Calculated properties

| Formula | Space group | System | Functional | Result | experiment |
|---|---|---|---|---|---|
| LiCoO2 | Fd-3m | temperature: 300 | r2SCAN | LTC in the direction of easiest heat flow at 300 K from the phonon Boltzmann equation at the r2SCAN level 17.36 W/(m·K); isotope-pure κ$_{ph}$ at T = 300 K, averaged over directions (BTE, r2SCAN) 17.49 W/(m·K); 4-phonon to total scattering rate ratio for heat-carrying modes (phonon BTE, r2SCAN, 300 K) 8.0 %; κ-weighted median phonon MFP (r2SCAN, BTE, 300 K) 52.5 nm; a-axis lattice thermal conductivity at 300 K (r2SCAN, phonon BTE) 17.36 W/(m·K); b-axis κ$_{l}$ at T = 300 K obtained by solving the BTE with the r²SCAN functional 17.36 W/(m·K) | LiCoO2 (R-3m): thermal conductivity 4 W/(m K) (polycrystal, 280 K, steady-state) |
| ReIrGeSi$_{2}$ | Pbcn | temperature: 300 | r2SCAN | LTC in the direction of easiest heat flow at 300 K from the phonon Boltzmann equation at the r2SCAN level 5.89 W/(m·K); isotope-pure κ$_{ph}$ at T = 300 K, averaged over directions (BTE, r2SCAN) 5.29 W/(m·K); 4-phonon to total scattering rate ratio for heat-carrying modes (phonon BTE, r2SCAN, 300 K) 7.0 %; κ-weighted median phonon MFP (r2SCAN, BTE, 300 K) 77.0 nm; a-axis lattice thermal conductivity at 300 K (r2SCAN, phonon BTE) 4.78 W/(m·K); b-axis κ$_{l}$ at T = 300 K obtained by solving the BTE with the r²SCAN functional 4.98 W/(m·K) | - |
| Be$_{2}$GeSiN$_{4}$ | Pmn2$_{1}$ | temperature: 300 | r2SCAN | LTC in the direction of easiest heat flow at 300 K from the phonon Boltzmann equation at the r2SCAN level 91.41 W/(m·K); isotope-pure κ$_{ph}$ at T = 300 K, averaged over directions (BTE, r2SCAN) 93.80 W/(m·K); 4-phonon to total scattering rate ratio for heat-carrying modes (phonon BTE, r2SCAN, 300 K) 1.2 %; κ-weighted median phonon MFP (r2SCAN, BTE, 300 K) 265.6 nm; a-axis lattice thermal conductivity at 300 K (r2SCAN, phonon BTE) 91.41 W/(m·K); b-axis κ$_{l}$ at T = 300 K obtained by solving the BTE with the r²SCAN functional 68.15 W/(m·K) | - |
| Sc$_{2}$SeS$_{2}$ | Immm | - | r2SCAN | LTC in the direction of easiest heat flow at 300 K from the phonon Boltzmann equation at the r2SCAN level 12.58 W/(m·K) | - |
| aluminum monoxycarbide | I-42d | temperature: 300 | r2SCAN | LTC in the direction of easiest heat flow at 300 K from the phonon Boltzmann equation at the r2SCAN level 46.08 W/(m·K); isotope-pure κ$_{ph}$ at T = 300 K, averaged over directions (BTE, r2SCAN) 41.26 W/(m·K); 4-phonon to total scattering rate ratio for heat-carrying modes (phonon BTE, r2SCAN, 300 K) 5.8 %; κ-weighted median phonon MFP (r2SCAN, BTE, 300 K) 38.1 nm; a-axis lattice thermal conductivity at 300 K (r2SCAN, phonon BTE) 38.76 W/(m·K); b-axis κ$_{l}$ at T = 300 K obtained by solving the BTE with the r²SCAN functional 38.76 W/(m·K) | - |
| In2Ge2O7 | Fd-3m | temperature: 300 | r2SCAN | LTC in the direction of easiest heat flow at 300 K from the phonon Boltzmann equation at the r2SCAN level 2.60 W/(m·K); isotope-pure κ$_{ph}$ at T = 300 K, averaged over directions (BTE, r2SCAN) 2.62 W/(m·K); 4-phonon to total scattering rate ratio for heat-carrying modes (phonon BTE, r2SCAN, 300 K) 19.0 %; κ-weighted median phonon MFP (r2SCAN, BTE, 300 K) 6.7 nm; a-axis lattice thermal conductivity at 300 K (r2SCAN, phonon BTE) 2.60 W/(m·K); b-axis κ$_{l}$ at T = 300 K obtained by solving the BTE with the r²SCAN functional 2.60 W/(m·K) | - |
| GaPSe$_{4}$ | P-42c | - | r²SCAN+rVV10 | LTC in the direction of easiest heat flow at 300 K from the phonon Boltzmann equation at the r2SCAN level 2.39 W/(m·K) | - |
| Cs$_{2}$CdGeSe$_{4}$ | C2/c | - | r²SCAN+rVV10 | LTC in the direction of easiest heat flow at 300 K from the phonon Boltzmann equation at the r2SCAN level 0.36 W/(m·K) | - |
| CaMgSn2O6 | R3 | temperature: 300 | r2SCAN | LTC in the direction of easiest heat flow at 300 K from the phonon Boltzmann equation at the r2SCAN level 9.99 W/(m·K); isotope-pure κ$_{ph}$ at T = 300 K, averaged over directions (BTE, r2SCAN) 9.27 W/(m·K); 4-phonon to total scattering rate ratio for heat-carrying modes (phonon BTE, r2SCAN, 300 K) 3.5 %; κ-weighted median phonon MFP (r2SCAN, BTE, 300 K) 71.2 nm; a-axis lattice thermal conductivity at 300 K (r2SCAN, phonon BTE) 9.99 W/(m·K); b-axis κ$_{l}$ at T = 300 K obtained by solving the BTE with the r²SCAN functional 9.99 W/(m·K) | - |
| hexagonal antiperovskite Ba3SbN | P63/mmc | temperature: 300 | r²SCAN+rVV10 | LTC in the direction of easiest heat flow at 300 K from the phonon Boltzmann equation at the r2SCAN level 2.63 W/(m·K); isotope-pure κ$_{ph}$ at T = 300 K, averaged over directions (BTE, r2SCAN) 1.46 W/(m·K); 4-phonon to total scattering rate ratio for heat-carrying modes (phonon BTE, r2SCAN, 300 K) 13.6 %; κ-weighted median phonon MFP (r2SCAN, BTE, 300 K) 6.6 nm; a-axis lattice thermal conductivity at 300 K (r2SCAN, phonon BTE) 0.87 W/(m·K); b-axis κ$_{l}$ at T = 300 K obtained by solving the BTE with the r²SCAN functional 0.87 W/(m·K) | - |
| Ag$_{2}$MgSnS$_{4}$ | I-4 | temperature: 300 | r²SCAN+rVV10 | LTC in the direction of easiest heat flow at 300 K from the phonon Boltzmann equation at the r2SCAN level 0.62 W/(m·K); isotope-pure κ$_{ph}$ at T = 300 K, averaged over directions (BTE, r2SCAN) 0.60 W/(m·K); 4-phonon to total scattering rate ratio τ$_{4ph}$⁻¹/τ$_{tot}$⁻¹ for heat-carrying modes at 300 K (r2SCAN with dispersion correction) 40 %; κ-weighted median phonon MFP (r2SCAN, BTE, 300 K) 7.9 nm; a-axis lattice thermal conductivity at 300 K (r2SCAN, phonon BTE) 0.62 W/(m·K); b-axis κ$_{l}$ at T = 300 K obtained by solving the BTE with the r²SCAN functional 0.62 W/(m·K) | - |
| ceria (CeO2) | Fm-3m | temperature: 300 | r2SCAN | LTC in the direction of easiest heat flow at 300 K from the phonon Boltzmann equation at the r2SCAN level 13.96 W/(m·K); isotope-pure κ$_{ph}$ at T = 300 K, averaged over directions (BTE, r2SCAN) 13.98 W/(m·K); 4-phonon to total scattering rate ratio for heat-carrying modes (phonon BTE, r2SCAN, 300 K) 4.6 %; κ-weighted median phonon MFP (r2SCAN, BTE, 300 K) 9.2 nm; a-axis lattice thermal conductivity at 300 K (r2SCAN, phonon BTE) 13.96 W/(m·K); b-axis κ$_{l}$ at T = 300 K obtained by solving the BTE with the r²SCAN functional 13.96 W/(m·K) | thermal conductivity 12.1 W/(m K) (ceramic, 99+% pure, density 7.0 g/cm3) |
| CuCdAlTe3 | Cm | - | r²SCAN+rVV10 | LTC in the direction of easiest heat flow at 300 K from the phonon Boltzmann equation at the r2SCAN level 6.36 W/(m·K) | - |
| MgSi$_{2}$C$_{2}$ | R-3m | temperature: 300 | r2SCAN | LTC in the direction of easiest heat flow at 300 K from the phonon Boltzmann equation at the r2SCAN level 59.31 W/(m·K); isotope-pure κ$_{ph}$ at T = 300 K, averaged over directions (BTE, r2SCAN) 58.01 W/(m·K); 4-phonon to total scattering rate ratio for heat-carrying modes (phonon BTE, r2SCAN, 300 K) 7.9 %; κ-weighted median phonon MFP (r2SCAN, BTE, 300 K) 43.8 nm; a-axis lattice thermal conductivity at 300 K (r2SCAN, phonon BTE) 59.31 W/(m·K); b-axis κ$_{l}$ at T = 300 K obtained by solving the BTE with the r²SCAN functional 59.31 W/(m·K) | - |
| AlMoO4 | C2/m | temperature: 300 | r2SCAN | LTC in the direction of easiest heat flow at 300 K from the phonon Boltzmann equation at the r2SCAN level 36.63 W/(m·K); isotope-pure κ$_{ph}$ at T = 300 K, averaged over directions (BTE, r2SCAN) 28.11 W/(m·K); 4-phonon to total scattering rate ratio for heat-carrying modes (phonon BTE, r2SCAN, 300 K) 2.8 %; κ-weighted median phonon MFP (r2SCAN, BTE, 300 K) 42.5 nm; a-axis lattice thermal conductivity at 300 K (r2SCAN, phonon BTE) 21.78 W/(m·K); b-axis κ$_{l}$ at T = 300 K obtained by solving the BTE with the r²SCAN functional 36.63 W/(m·K) | - |
| ordered In$_{0.5}$Ga$_{0.5}$Te | Pm | - | r²SCAN+rVV10 | LTC in the direction of easiest heat flow at 300 K from the phonon Boltzmann equation at the r2SCAN level 9.59 W/(m·K) | - |
| YAl(BO3)2 | R-3 | temperature: 300, grain: 20 | r2SCAN | LTC in the direction of easiest heat flow at 300 K from the phonon Boltzmann equation at the r2SCAN level 12.54 W/(m·K); isotope-pure κ$_{ph}$ at T = 300 K, averaged over directions (BTE, r2SCAN) 11.74 W/(m·K); 4-phonon to total scattering rate ratio for heat-carrying modes (phonon BTE, r2SCAN, 300 K) 3.4 %; κ-weighted median phonon MFP (r2SCAN, BTE, 300 K) 50.3 nm; a-axis lattice thermal conductivity at 300 K (r2SCAN, phonon BTE) 12.54 W/(m·K); b-axis κ$_{l}$ at T = 300 K obtained by solving the BTE with the r²SCAN functional 12.54 W/(m·K) | - |
| beryllium selenate | C222$_{1}$ | - | r²SCAN+rVV10 | LTC in the direction of easiest heat flow at 300 K from the phonon Boltzmann equation at the r2SCAN level 8.20 W/(m·K) | - |
| Ta2SiO6 | P42/mnm | temperature: 300, grain: 20 | r2SCAN | LTC in the direction of easiest heat flow at 300 K from the phonon Boltzmann equation at the r2SCAN level 29.06 W/(m·K); isotope-pure κ$_{ph}$ at T = 300 K, averaged over directions (BTE, r2SCAN) 26.31 W/(m·K); 4-phonon to total scattering rate ratio for heat-carrying modes (phonon BTE, r2SCAN, 300 K) 2.5 %; κ-weighted median phonon MFP (r2SCAN, BTE, 300 K) 108.9 nm; a-axis lattice thermal conductivity at 300 K (r2SCAN, phonon BTE) 24.86 W/(m·K); b-axis κ$_{l}$ at T = 300 K obtained by solving the BTE with the r²SCAN functional 24.86 W/(m·K) | - |
| alpha-beryllium hydride | - | - | r2SCAN | LTC in the direction of easiest heat flow at 300 K from the phonon Boltzmann equation at the r2SCAN level 16.98 W/(m·K) | - |
| BeGeP2 | I-42d | temperature: 300, grain: 20 | r²SCAN+rVV10 | LTC in the direction of easiest heat flow at 300 K from the phonon Boltzmann equation at the r2SCAN level 69.09 W/(m·K); isotope-pure κ$_{ph}$ at T = 300 K, averaged over directions (BTE, r2SCAN) 80.18 W/(m·K); 4-phonon to total scattering rate ratio for heat-carrying modes (phonon BTE, r2SCAN, 300 K) 5.4 %; κ-weighted median phonon MFP (r2SCAN, BTE, 300 K) 517.6 nm; a-axis lattice thermal conductivity at 300 K (r2SCAN, phonon BTE) 65.87 W/(m·K); b-axis κ$_{l}$ at T = 300 K obtained by solving the BTE with the r²SCAN functional 65.87 W/(m·K) | - |
| PdPt$_{2}$S$_{3}$ | Pmmm | temperature: 300 | r2SCAN | LTC in the direction of easiest heat flow at 300 K from the phonon Boltzmann equation at the r2SCAN level 59.81 W/(m·K); isotope-pure κ$_{ph}$ at T = 300 K, averaged over directions (BTE, r2SCAN) 47.79 W/(m·K); 4-phonon to total scattering rate ratio for heat-carrying modes (phonon BTE, r2SCAN, 300 K) 8.0 %; κ-weighted median phonon MFP (r2SCAN, BTE, 300 K) 150.4 nm; a-axis lattice thermal conductivity at 300 K (r2SCAN, phonon BTE) 59.81 W/(m·K); b-axis κ$_{l}$ at T = 300 K obtained by solving the BTE with the r²SCAN functional 45.06 W/(m·K) | - |
| Pb$_{4}$Sn$_{2}$Sb$_{2}$O$_{13}$ | C222$_{1}$ | temperature: 300 | r2SCAN | LTC in the direction of easiest heat flow at 300 K from the phonon Boltzmann equation at the r2SCAN level 1.42 W/(m·K); isotope-pure κ$_{ph}$ at T = 300 K, averaged over directions (BTE, r2SCAN) 1.31 W/(m·K); 4-phonon to total scattering rate ratio for heat-carrying modes (phonon BTE, r2SCAN, 300 K) 25.0 %; κ-weighted median phonon MFP (r2SCAN, BTE, 300 K) 2.1 nm; a-axis lattice thermal conductivity at 300 K (r2SCAN, phonon BTE) 1.27 W/(m·K); b-axis κ$_{l}$ at T = 300 K obtained by solving the BTE with the r²SCAN functional 1.24 W/(m·K) | - |
| ordered Ta$_{1.5}$Nb$_{0.5}$O$_{3}$ | P-1 | temperature: 300, grain: 50 | r2SCAN | LTC in the direction of easiest heat flow at 300 K from the phonon Boltzmann equation at the r2SCAN level 14.16 W/(m·K); isotope-pure κ$_{ph}$ at T = 300 K, averaged over directions (BTE, r2SCAN) 13.54 W/(m·K); 4-phonon to total scattering rate ratio for heat-carrying modes (phonon BTE, r2SCAN, 300 K) 1.6 %; κ-weighted median phonon MFP (r2SCAN, BTE, 300 K) 136.2 nm; a-axis lattice thermal conductivity at 300 K (r2SCAN, phonon BTE) 12.95 W/(m·K); b-axis κ$_{l}$ at T = 300 K obtained by solving the BTE with the r²SCAN functional 13.68 W/(m·K) | - |